{"compound": "h-ScN", "space_group": "P63/mmc", "method": "PBEsol0", "calculated smallest direct gap [eV]": 2.913, "expt.": "ScN (rock-salt, Fm-3m): smallest direct gap = 2.1 eV"}
{"compound": "anatase-type ZrO2", "space_group": "I41/amd", "system": "-1% biaxial strain in the (001) plane", "method": "B3LYP", "calculated smallest direct gap [eV]": 6.231, "expt.": "unstrained ZrO2 (monoclinic, P21/c): smallest direct gap = 5.3 eV (electron energy loss spectroscopy)"}
{"compound": "rutile magnesium fluoride", "system": "pressurized to 2.5 GPa", "method": "GW (G0W0@PBE)", "calculated smallest direct gap [eV]": 11.67, "expt.": "MgF2 (P42/mnm) at ambient pressure: band gap = 12.0 eV"}
{"compound": "cubic barium zirconate", "space_group": "Pm-3m", "system": "-0.5% uniaxial strain parallel to [111]", "method": "HSE06@PBE", "calculated smallest direct gap [eV]": 5.205, "expt.": "unstrained BaZrO3 (cubic perovskite, Pm-3m): smallest direct gap = 4.89 eV (UV-visible transmittance)"}